{"formula": "NbLiS3", "sg": "R-3, rhombohedral", "xc": "DFT (PBEsol)", "average volume per atom [Å^3/atom]": 19}
{"formula": "AlGaTi2", "sg": "P4/mmm, tetragonal", "xc": "PET-OMat-S (machine-learned potential)", "average volume per atom [Å^3/atom]": 16}
{"formula": "CaNiPI", "sg": "R3m", "xc": "DFT-LDA", "average volume per atom [Å^3/atom]": 23}
{"formula": "Cu2ZnO3", "sg": "Pmmn, orthorhombic", "xc": "optB88-vdW", "average volume per atom [Å^3/atom]": 10}
{"formula": "Sc2Sb2Se3Te3", "sg": "Pm, monoclinic", "xc": "SevenNet-0 (machine-learned potential)", "average volume per atom [Å^3/atom]": 32}
{"formula": "GaAlO3", "sg": "Cm", "xc": "SevenNet-0 (machine-learned potential)", "average volume per atom [Å^3/atom]": 10}
{"formula": "Ga2TeSe", "sg": "P3m1, trigonal", "xc": "PBE+D3(BJ)", "average volume per atom [Å^3/atom]": 27}
{"formula": "calcium titanate (CaTiO3)", "sg": "R-3, rhombohedral", "measured": "CaTiO3 (Pnma): volume = 11.18 Å³/atom (298 K, diffraction)", "xc": "MACE-MPA-0+D3(BJ) (machine-learned potential)", "average volume per atom [Å^3/atom]": 12}
{"formula": "rock-salt ScBi", "sg": "Fm-3m", "xc": "PET-OMAD-S (machine-learned potential)", "average volume per atom [Å^3/atom]": 26}
{"formula": "HgZnCdMgTe4", "sg": "Aem2, orthorhombic", "xc": "r2SCAN meta-GGA", "average volume per atom [Å^3/atom]": 33}
{"formula": "In3GaTeSe3", "sg": "P3m1", "xc": "PBE+D3(BJ)", "average volume per atom [Å^3/atom]": 30}
{"formula": "Ag4K2S3", "sg": "C2/m, monoclinic", "measured": "volume = 22.82 Å³/atom (diffraction)", "xc": "r2SCAN meta-GGA", "average volume per atom [Å^3/atom]": 23}